{"compound": "zinc blende indium(III) phosphide", "space_group": "No. 216", "method": "PBE0", "computed bandgap [eV]": 1.99, "experiment": "band gap = 1.35 eV (sphalerite, at Γ)"}
{"compound": "chromium niobate (CrNbO4)", "space_group": "No. 65", "system": "under uniaxial strain of +2.25% in the [010] direction", "method": "WC", "magnetization M [μB/atom]": 0.50}
{"compound": "ordered W0.5Mo0.5SSe", "space_group": "No. 187", "system": "-3% (0001) biaxial strain", "method": "DFT-PBEsol", "computed smallest valence-to-conduction band gap at the same k-point [eV]": 1.134, "experiment": "W0.5Mo0.5SSe (alloy, P63/mmc): optical gap = 1.74 eV (nanostructure, UV-Vis absorbance)"}
{"compound": "TiSi2C3", "space_group": "No. 119", "system": "+2% (001) biaxial strain", "method": "DFT (r2SCAN)", "energy relative to the unstrained structure [meV per atom]": 9.712, "mean in-plane stress (negative in compression) [GPa]": 6.727}
{"compound": "AuBiF4", "space_group": "No. 65", "method": "revTPSS", "computed smallest valence-to-conduction band gap at the same k-point [eV]": 0.494}
{"compound": "ordered Mg0.25Zn0.75O", "space_group": "No. 156", "system": "-3% (0001) biaxial strain", "method": "HSE06@PBE", "computed bandgap [eV]": 2.80, "experiment": "Mg0.25Zn0.75O (alloy, wurtzite, P63mc): band gap = 3.8 eV (film, 300 K, optical absorption)"}
{"compound": "elemental silver (Ag)", "space_group": "No. 225", "method": "DFT (LDA)", "compression modulus [GPa]": 152, "experiment": "bulk modulus = 100 GPa (fcc)"}
{"compound": "MnB2VO6", "space_group": "No. 148", "system": "under +1.12% shear between [11-20] and [1-100]", "method": "vdW-DF-C09", "magnetization M [μB/atom]": 0.60}
{"compound": "HfSSe", "system": "isolated sheet", "method": "DFT (r2SCAN)", "remark": "doubtful", "CBM depth below vacuum [eV]": 4.93}
{"compound": "ordered W0.5Mo0.5Se0.25Te1.75", "space_group": "No. 6", "method": "rVV10", "formation energy from the elements [eV per atom]": -0.12}
{"compound": "HfTaSiGe", "space_group": "No. 31", "method": "DFT (r2SCAN)", "remark": "doubtful: it includes the strain energy of another functional's geometry", "formation energy from the elements [eV per atom]": -0.29}
{"compound": "titanium(IV) sulfide (TiS2)", "space_group": "No. 164", "system": "+3% biaxial strain parallel to (0001), zero out-of-plane strain", "method": "r2SCAN+rVV10", "energy relative to the unstrained structure [meV per atom]": 18.12, "mean in-plane stress (negative in compression) [GPa]": 5.079}